DFT results

PET-OMat-S (machine-learned potential) predicts that LiLaCdAs2 (Pmmm) (remark: without LO-TO splitting) has a maximum zone-center phonon frequency (no LO-TO splitting) of 327 cm^-1.
PET-OMat-S (machine-learned potential) predicts that GdNi2Ge2 (I4/mmm) (remark: without LO-TO splitting) has a maximum zone-center phonon frequency (no LO-TO splitting) of 248 cm^-1.
DFT-PBEsol gives AlGa3P3N (R3m) (remark: without LO-TO splitting) a maximum zone-center phonon frequency (no LO-TO splitting) of 561 cm^-1.
SevenNet-l3i5 (machine-learned potential) gives Sr3FeWO7 (I4mm) (remark: without LO-TO splitting) a maximum zone-center phonon frequency (no LO-TO splitting) of 715 cm^-1.
rigid-ion Morse (force field) gives BaCaZr2O6 (Pmm2) (remark: without LO-TO splitting) a maximum zone-center phonon frequency (no LO-TO splitting) of 917 cm^-1.
DFT-PBE predicts that TiCoAl2 (P3m1) (remark: without LO-TO splitting) has a maximum zone-center phonon frequency (no LO-TO splitting) of 332 cm^-1.
DFT-PBE predicts that GaAlNP (P3m1) (+1.6% biaxial strain in the (0001) plane) (remark: without LO-TO splitting) has a maximum zone-center phonon frequency (no LO-TO splitting) of 678 cm^-1.
revPBE+D3(BJ) predicts that HgZnTe2 (P-4m2) (remark: without LO-TO splitting) has a maximum zone-center phonon frequency (no LO-TO splitting) of 184 cm^-1.
DFT-PBEsol gives wurtzite InSb (P6_3mc) (-1.5% (0001) biaxial strain) (remark: without LO-TO splitting) a maximum zone-center phonon frequency (no LO-TO splitting) of 181 cm^-1. Measurements on unstrained InSb (zincblende, F-43m) find a highest zone-centre phonon of 179.6 cm⁻¹ (300 K, polarized micro-Raman).
PET-OMat-S (machine-learned potential) gives Zr5TaC4 (P3m1) (remark: without LO-TO splitting) a maximum zone-center phonon frequency (no LO-TO splitting) of 587 cm^-1.
PET-OMat-S (machine-learned potential) predicts that Co3Pt2Mn2 (I4/mmm) (remark: without LO-TO splitting) has a maximum zone-center phonon frequency (no LO-TO splitting) of 308 cm^-1.
DFT-PBEsol predicts that RuPt2Ni (P4/mmm) (-3.6% [110] uniaxial strain) (remark: without LO-TO splitting) has a maximum zone-center phonon frequency (no LO-TO splitting) of 239 cm^-1.
PET-OMAD-S (machine-learned potential) predicts that La2Y2Si3 (P-6m2) (remark: without LO-TO splitting) has a maximum zone-center phonon frequency (no LO-TO splitting) of 308 cm^-1.
DFT-PBEsol gives TaSi3Ge4 (P-43m) (remark: without LO-TO splitting) a maximum zone-center phonon frequency (no LO-TO splitting) of 358 cm^-1.
PW91 gives CdHgS2 (P-4m2) (remark: without LO-TO splitting) a maximum zone-center phonon frequency (no LO-TO splitting) of 264 cm^-1.
DFT (r2SCAN) predicts that TiCo (Pm-3m) (+1.5% biaxial strain in the (001) plane) (remark: without LO-TO splitting) has a maximum zone-center phonon frequency (no LO-TO splitting) of 238 cm^-1.
PET-OMat-S (machine-learned potential) gives Au2Ge2Se5 (P-3m1) (remark: without LO-TO splitting) a maximum zone-center phonon frequency (no LO-TO splitting) of 176 cm^-1.
PET-OMat-S (machine-learned potential) predicts that SnGeC3 (Cm) (remark: without LO-TO splitting) has a maximum zone-center phonon frequency (no LO-TO splitting) of 1019 cm^-1.
PET-OMat-S (machine-learned potential) predicts that Au3Ag2In2Sb3 (C2/m) (remark: without LO-TO splitting) has a maximum zone-center phonon frequency (no LO-TO splitting) of 155 cm^-1.
PBE+D3(BJ) gives Mo2Se3Te (P3m1) (+1.5% [0001] uniaxial strain) (remark: without LO-TO splitting) a maximum zone-center phonon frequency (no LO-TO splitting) of 342 cm^-1.
SevenNet-l3i5 (machine-learned potential) predicts that Ti4CP (I-4m2) (remark: without LO-TO splitting) has a maximum zone-center phonon frequency (no LO-TO splitting) of 629 cm^-1.
rigid-ion Morse (force field) predicts that TiSi2O6 (C222) (at 2 GPa) (remark: without LO-TO splitting) has a maximum zone-center phonon frequency (no LO-TO splitting) of 1088 cm^-1.
CHGNet 0.3.0 (machine-learned potential) predicts that a sheet of GeSSe (remark: without LO-TO splitting) has a maximum zone-center phonon frequency (no LO-TO splitting) of 318 cm^-1.
DFT-PBEsol gives YAlO3 (R-3c) (pressure: 2.5 GPa) (remark: without LO-TO splitting) a maximum zone-center phonon frequency (no LO-TO splitting) of 774 cm^-1.
SevenNet-l3i5 (machine-learned potential) gives HfVTi2O8 (Cmmm) (remark: without LO-TO splitting) a maximum zone-center phonon frequency (no LO-TO splitting) of 767 cm^-1.
PET-OMat-S (machine-learned potential) predicts that TaP (P-6m2) (in the MoP lattice) (remark: without LO-TO splitting) has a maximum zone-center phonon frequency (no LO-TO splitting) of 421 cm^-1. Experiment gives unstrained TaP (I41md) a highest zone-centre phonon of 411 cm⁻¹ (single crystal, Raman at room temperature).
GFN1-xTB (tight binding) gives zinc-blende GaN (F-43m) (at 1.5 GPa) (remark: without LO-TO splitting) a maximum zone-center phonon frequency (no LO-TO splitting) of 419 cm^-1. In experiments on GaN (F-43m) at ambient pressure, the highest zone-centre phonon is 552 cm⁻¹.
DFT-PBE gives Cd2TiO4 (Pbam) (remark: without LO-TO splitting) a maximum zone-center phonon frequency (no LO-TO splitting) of 621 cm^-1.
DFT-PBEsol gives ScZn2 (P6/mmm) (pressure: 3 GPa) (remark: without LO-TO splitting) a maximum zone-center phonon frequency (no LO-TO splitting) of 238 cm^-1.
DFT-PBEsol gives MnGa (P4/mmm) (in the TiGa lattice) (remark: without LO-TO splitting) a maximum zone-center phonon frequency (no LO-TO splitting) of 181 cm^-1.
PET-MAD-S 1.6 (machine-learned potential) gives Zr4Si3Ge (P2/m) (remark: without LO-TO splitting) a maximum zone-center phonon frequency (no LO-TO splitting) of 342 cm^-1.
PET-MAD-S 1.6 (machine-learned potential) gives SiSn (F-43m) (remark: without LO-TO splitting) a maximum zone-center phonon frequency (no LO-TO splitting) of 337 cm^-1.